Simulation summary

DFT-r2SCAN predicts that HfNiSi4 in P2/c has a density of states within about 0.4 eV of the Fermi level of 0.282 states/eV per atom.
optB88-vdW gives hexagonal GST (+2% uniaxial deformation along [112̄0], cell otherwise fixed) a hole mass (harmonic mean over directions) of 0.110 m_e, an energy relative to the unstrained cell of 2.772 meV/atom and a uniaxial stress, positive in tension of 1.388 GPa.
DFT-r2SCAN gives Cu₂ScGaO₄ (copper scandium gallium oxide) in P3̄m1 a volume of 12 Å³/atom.
DFT-r2SCAN gives Ti₂MoPtSi₄ (titanium molybdenum platinum silicide) in Pm (pressurized to 16 GPa) a density of states within about 0.2 eV of the Fermi level of 0.534 states/eV per atom.
DFT-PBEsol gives the Nb-W-Mo compound NbWMo in Fmm2 (biaxial ε_∥ = +2.4%, (001) plane) a density of states within about 0.2 eV of the Fermi level of 0.499 states/eV per atom, a mean Fermi velocity of 7.729 10⁵ m/s, an energy relative to the unstrained cell of 21.33 meV/atom and a mean in-plane stress, positive in tension of 8.809 GPa.
In the lab, unstrained SrTiO3 (Pm-3m) shows a smallest direct gap of 3.85 eV (spectroscopic ellipsometry at room temperature). GW (G0W0 from LDA) gives SrTiO3 in Amm2 (-1.5% uniaxial strain along [001]) a theoretical smallest direct gap of 4.020 eV.
rev-vdW-DF2 gives NbWMo₂S₈ (niobium tungsten molybdenum sulfide) in P3m1 (uniaxial strain ε = +1.5% along [11̄00]) (remark: doubtful) a density of states within about 0.4 eV of the Fermi level of 0.186 states/eV per atom.
DFT-r2SCAN predicts that B6N5P in Cm has a shortest distance from P to its first shell of neighbours of 1.790 Å and a longest distance from P to its first shell of neighbours of 1.846 Å.
DFT-PBE gives MgGeSi₂O₇ in C2 a lowest optical phonon at the zone centre (negative if imaginary) of -95.95 cm⁻¹.
DFT-PBE gives Ba₂ZrTiO₆ (barium zirconium titanium oxide) in P4/mmm (pressurized to 2.5 GPa) a lattice constant a of 4.131 Å, a lattice constant c of 8.192 Å, a density of 6.054 g/cm³, a mean distance to the nearest neighbour of 2.189 Å, a shortest distance from Zr to its first shell of neighbours of 2.066 Å and a longest distance from Zr to its first shell of neighbours of 2.143 Å.
DFT-PBE gives NiRu in P4/mmm a density of states within about 0.2 eV of the Fermi level of 1.377 states/eV per atom and a mean Fermi velocity of 3.730 10⁵ m/s.
RPBE+SOC gives the Ag-Al compound AgAl₃ in P4/mmm (at the lattice parameters of CuAl₃) a density of states within about 0.2 eV of the Fermi level of 0.316 states/eV per atom and a mean Fermi velocity of 10.58 10⁵ m/s.